DFT results

PBEsol gives the ordered GaP0.4As0.6 (1 0 0) surface (Imm2) (5.9 Å film) an average nearest-neighbor distance of 2.378 Å, a slab thickness d between the centres of the outermost atoms of 4.487 Å and a shortest interatomic distance d_min of 2.325 Å.
PBE gives gallium(III) antimonide a volume of 30.0 Å^3/atom.
r²SCAN gives a Cr substitutional on vanadium (Cr_V) in KVH3 (Pm-3m) (1 in 8) a net μ_spin per cell of 1 μ_B and a maximum site-projected spin moment of 3.788 μ_B.
PBEsol predicts that ordered MgS0.8Te0.2 (R-3m) has a DOS near E_F (about ±0.4 eV) of 0.035 states/eV per atom.
LDA gives antimony selenide iodide (Pnma) a theoretical maximum gap around the Fermi energy of 1.216 eV and a theoretical electronic gap between occupied and empty levels of 1.216 eV. Experiment gives SbSeI (Pnma) an optical gap of 1.63 eV (optical absorption).
LDA gives a sheet of As2Se3 (C2/m) (2 layers) an electron affinity of 4.72 eV.
PBEsol gives ordered In0.5Ga0.25Al0.25Sb0.375As0.625 (Amm2) a volume of 27.7 Å^3/atom.
PET-OMat-S+D3(BJ) (machine-learned potential) predicts that a two-dimensional (2D) nanosheet of CdI2-type hafnium(IV) sulfide (4 layers) has a cleavage energy E_cl of 0.43 J m-2.
optB88-vdW gives neutral interstitial B (B_i) in rock-salt hafnium(III) nitride (Fm-3m) (54-atom cell, Hf-rich) (remark: doubtful: it includes the strain energy of another functional's geometry) a formation enthalpy of 3.41 eV.
EAM (force field) gives the Ti2Ag (0 0 1) surface (I4/mmm) (17.9 Å film) a surface energy per unit area of 1.65 J m-2.
r²SCAN predicts that Ca2CdGe (Fmmm) (remark: doubtful: it includes the strain energy of another functional's geometry) has a formation enthalpy of -0.51 eV atom⁻¹.
PBE predicts that AgTiGe (P-62m) has a DOS near E_F (about ±0.2 eV) of 0.841 states/eV per atom, a DOS spin polarization near E_F of 16.81 % and a maximum site-projected spin moment of 0.429 μ_B.
LDA predicts that scandium orthoaluminate (R-3) has a lattice parameter a of 4.998 Å and a lattice constant c of 13.57 Å.
PBEsol predicts that a neutral Al-on-In antisite defect (Al_In) in ordered Zr2In0.5Al0.5N (P-6m2) (under -2% of biaxial strain in the (0001) plane, 32-atom cell) has an average outward displacement of the defect's nearest neighbors of -0.013 Å and a max. displacement of host atoms of 0.027 Å.
PBE predicts that WC-type ZrS (P-6m2) has a lattice parameter a of 3.453 Å, a lattice constant c of 3.465 Å, a calculated density of 5.721 g/cc, an average nearest-neighbor distance of 2.641 Å and an average distance d_avg from Zr to the 6 nearest atoms of 2.641 Å. In the lab, it shows a = 3.446, c = 3.445 Å (powder).
r²SCAN predicts that a neutral missing Tl atom (v_Tl) in Ni2TlS2 (I4/mmm) (25-atom cell) (remark: doubtful: the result may have an error that comes from the set-up or the analysis) has an average outward displacement of the defect's nearest neighbors of -0.034 Å.
PBEsol gives a slab model of the (100) surface of InGaO3 (about 13 Å thick (on the ordered crystal's own axes), with Al for the outermost In) an ionization energy of 6.61 eV.
RPBE predicts that a sheet of C (under +1.5% of biaxial strain in its plane) has a workfunction of 4.44 eV.
HSE06@PBE gives a two-dimensional (2D) nanosheet of MoSSe (P-3m1) (5 layers) (remark: doubtful) an electron affinity of 4.33 eV.
PBEsol predicts that an Ag substitutional on Ni (Ag_Ni) (16-fold site) in C15b ZrNi5 (20% Ag) has a DOS near E_F (about ±0.4 eV) of 0.694 states/eV per atom, a net μ_spin per cell of 0.000 μ_B and a maximum site-projected spin moment of 0.000 μ_B.
PBE predicts that YHg (Pm-3m) has a theoretical energy band gap of 0.00 eV.
PBEsol gives Sc substituting for Zr (site 1 of 2) in Zr3Ag (P4/mmm) (under -1% of biaxial strain in the (001) plane, 8.33% Sc) a DOS near E_F (about ±0.4 eV) of 1.250 states/eV per atom.
MS2 predicts that the aluminium arsenide (1 1 0) surface (14.1 Å film) has an ionization energy of 5.63 eV. When AlAs (F-43m) is measured, the ionisation energy is 6 eV.
PBE gives a Ta substitutional on Mo (Ta_Mo) in MoSiC2 (P63mc) (5.56% Ta) (remark: doubtful: the cells may differ in a second way, such as a distortion that only some of them made, so their differences needn't come from the stated change) a DOS near E_F (about ±0.4 eV) of 0.442 states/eV per atom.